Simulation summary

r2SCAN predicts that Mn4Co11Ge5 in R-3m has a site magnetic moment (max.) of 3.29 μ_B, a saturation magnetization of 1.31 T, an absolute spin polarisation at the Fermi level of 26 % and an E(lowest non-FM order) − E(FM) of 27 meV per magnetic atom.
r2SCAN gives orthorhombic FeCoB2 in Pmc2_1 (remark: the magnetic order is undecided) a site magnetic moment (max.) of 1.76 μ_B, a saturation magnetization of 0.00 T, an absolute spin polarisation at the Fermi level of 0.00 % and an E(lowest non-FM order) − E(FM) of -3 meV per magnetic atom.
r2SCAN predicts that monoclinic Fe3Pd4 in C2/m has a site magnetic moment (max.) of 3.29 μ_B, a saturation magnetization of 1.26 T, an absolute spin polarisation at the Fermi level of 55 % and an E(lowest non-FM order) − E(FM) of 20 meV per magnetic atom.
r2SCAN+U predicts that trigonal ZnMnS2 in P3m1 has a site magnetic moment (max.) of 4.26 μ_B, a saturation magnetization of 0.00 T and an E(lowest non-FM order) − E(FM) of -76 meV per magnetic atom.
r2SCAN predicts that triclinic AgMnF6 in P-1 (remark: the magnetic order is undecided) has a site magnetic moment (max.) of 2.37 μ_B, a saturation magnetization of 0.23 T and an E(lowest non-FM order) − E(FM) of -31 meV per magnetic atom.
r2SCAN predicts that tetragonal Mn3Fe4 in I4/mmm (remark: the magnetic order is undecided) has a site magnetic moment (max.) of 3.50 μ_B, a saturation magnetization of 0.50 T, an absolute spin polarisation at the Fermi level of 3 % and an E(lowest non-FM order) − E(FM) of -91 meV per magnetic atom.
r2SCAN+U gives rhombohedral GaMoF6 in R-3 (remark: the magnetic order is undecided) a site magnetic moment (max.) of 1.78 μ_B, a saturation magnetization of 0.34 T and an E(lowest non-FM order) − E(FM) of 0.0 meV per magnetic atom.
r2SCAN+rVV10 predicts that rhombohedral Fe2Co2Al in R-3m has a site magnetic moment (max.) of 2.82 μ_B, a saturation magnetization of 1.71 T, an absolute spin polarisation at the Fermi level of 24 % and an E(lowest non-FM order) − E(FM) of 179 meV per magnetic atom.
r2SCAN gives tetragonal Fe6AlGe in P4/mmm a site magnetic moment (max.) of 2.65 μ_B, a saturation magnetization of 1.77 T, an absolute spin polarisation at the Fermi level of 26 % and an E(lowest non-FM order) − E(FM) of 114 meV per magnetic atom.
r2SCAN predicts that Mg3IrO6 in R-3 has a site magnetic moment (max.) of 1.18 μ_B, a saturation magnetization of 0.00 T and an E(lowest non-FM order) − E(FM) of -60 meV per magnetic atom.
r2SCAN gives tetragonal MnBe3 in P4/mmm a site magnetic moment (max.) of 1.70 μ_B, a saturation magnetization of 0.00 T, an absolute spin polarisation at the Fermi level of 0.00 % and an E(lowest non-FM order) − E(FM) of -15 meV per magnetic atom.
r2SCAN predicts that hexagonal Mo15S19 in P6_3/m (remark: the magnetic order is undecided) has a site magnetic moment (max.) of 0.07 μ_B, a saturation magnetization of 0.01 T, an absolute spin polarisation at the Fermi level of 17 % and an E(lowest non-FM order) − E(FM) of 1 meV per magnetic atom.
In the lab, Cu3Nb2O8 (P-1) shows an ordered moment of 0.89 μB (triclinic, polar helicoidal magnetic phase, powder, for Cu, 1.6 K). r2SCAN gives triclinic Cu3Nb2O8 in P-1 a site magnetic moment (max.) of 0.66 μ_B, a saturation magnetization of 0.00 T and an E(lowest non-FM order) − E(FM) of -11 meV per magnetic atom.
r2SCAN predicts that monoclinic Fe5Pd7 in C2/m has a site magnetic moment (max.) of 3.42 μ_B, a saturation magnetization of 1.23 T, an absolute spin polarisation at the Fermi level of 61 % and an E(lowest non-FM order) − E(FM) of 29 meV per magnetic atom.
r2SCAN+U predicts that K2CeMnO4 in P2/m has a site magnetic moment (max.) of 4.30 μ_B, a saturation magnetization of 0.00 T and an E(lowest non-FM order) − E(FM) of -1 meV per magnetic atom.
r2SCAN gives orthorhombic MnSc2Se2S2 in Imma a site magnetic moment (max.) of 4.22 μ_B, a saturation magnetization of 0.00 T and an E(lowest non-FM order) − E(FM) of -7 meV per magnetic atom.
r2SCAN gives rhombohedral Ca3Mg2Ni13 in R-3m a site magnetic moment (max.) of 0.55 μ_B, a saturation magnetization of 0.22 T, an absolute spin polarisation at the Fermi level of 40 % and an E(lowest non-FM order) − E(FM) of 12 meV per magnetic atom.
HSE06 gives CuB4O7 in Cmcm a site magnetic moment (max.) of 0.79 μ_B, a saturation magnetization of 0.00 T and an E(lowest non-FM order) − E(FM) of -5 meV per magnetic atom.
r2SCAN+U+rVV10 gives triclinic NiV2O6 (remark: the magnetic order is undecided) a site magnetic moment (max.) of 1.66 μ_B, a saturation magnetization of 0.24 T and an E(lowest non-FM order) − E(FM) of -1 meV per magnetic atom.
HSE06 gives tetragonal K2NiO2 in I4/mmm a site magnetic moment (max.) of 1.43 μ_B, a saturation magnetization of 0.00 T and an E(lowest non-FM order) − E(FM) of -7 meV per magnetic atom.
r2SCAN predicts that tetragonal Sr2CoN2 in I4/mmm has a site magnetic moment (max.) of 2.06 μ_B, a saturation magnetization of 0.00 T and an E(lowest non-FM order) − E(FM) of -11 meV per magnetic atom.
r2SCAN predicts that monoclinic V7W2Mo2 in C2/m has a site magnetic moment (max.) of 0.82 μ_B, a saturation magnetization of 0.12 T, an absolute spin polarisation at the Fermi level of 25 % and an E(lowest non-FM order) − E(FM) of 10 meV per magnetic atom.
r2SCAN predicts that cubic SrCo4As12 in Im-3 has a site magnetic moment (max.) of 0.54 μ_B, a saturation magnetization of 0.08 T, an absolute spin polarisation at the Fermi level of 100 % and an E(lowest non-FM order) − E(FM) of 24 meV per magnetic atom.
r2SCAN gives orthorhombic CaRh in Cmcm (remark: the magnetic order is undecided) a site magnetic moment (max.) of 0.29 μ_B, a saturation magnetization of 0.00 T, an absolute spin polarisation at the Fermi level of 0.00 % and an E(lowest non-FM order) − E(FM) of -4 meV per magnetic atom.
r2SCAN+U+rVV10 predicts that triclinic Li2Cu5Si4O14 in P-1 has a site magnetic moment (max.) of 0.73 μ_B, a saturation magnetization of 0.00 T and an E(lowest non-FM order) − E(FM) of -6.3 meV per magnetic atom.
r2SCAN predicts that orthorhombic HfMnAl in Imma has a site magnetic moment (max.) of 3.25 μ_B, a saturation magnetization of 0.00 T, an absolute spin polarisation at the Fermi level of 0.00 % and an E(lowest non-FM order) − E(FM) of -9.1 meV per magnetic atom.
r2SCAN gives tetragonal Fe5Co4 in I4/mmm a site magnetic moment (max.) of 3.09 μ_B, a saturation magnetization of 2.48 T, an absolute spin polarisation at the Fermi level of 20 % and an E(lowest non-FM order) − E(FM) of 101 meV per magnetic atom.
r2SCAN+rVV10 predicts that Mn2AlCr3Se8 in R-3m has a site magnetic moment (max.) of 4.22 μ_B, a saturation magnetization of 0.74 T and an E(lowest non-FM order) − E(FM) of 2 meV per magnetic atom.
In experiments on ZrZn2 (Fd-3m), the saturation magnetisation is 0.04 T. r2SCAN predicts that C15 ZrZn2 in Fd-3m has a site magnetic moment (max.) of 0.70 μ_B, a saturation magnetization of 0.26 T, an absolute spin polarisation at the Fermi level of 12 % and an E(lowest non-FM order) − E(FM) of 51 meV per magnetic atom.
r2SCAN+U predicts that VMo2O6 in P42/mnm has a site magnetic moment (max.) of 1.14 μ_B, a saturation magnetization of 0.59 T, an absolute spin polarisation at the Fermi level of 100 % and an E(lowest non-FM order) − E(FM) of 17 meV per magnetic atom.
Experiment gives Ru2FeSi (Heusler, L21/B2, Fm-3m) an ordered moment of 3.7 μB (for Fe, 4.2 K). r2SCAN gives rhombohedral Ru2FeSi in R-3m a site magnetic moment (max.) of 3.24 μ_B, a saturation magnetization of 0.00 T, an absolute spin polarisation at the Fermi level of 0.00 % and an E(lowest non-FM order) − E(FM) of -70 meV per magnetic atom.
r2SCAN predicts that monoclinic Mn2Al3Si2 in Cm has a site magnetic moment (max.) of 0.94 μ_B, a saturation magnetization of 0.00 T, an absolute spin polarisation at the Fermi level of 0.00 % and an E(lowest non-FM order) − E(FM) of -8.8 meV per magnetic atom.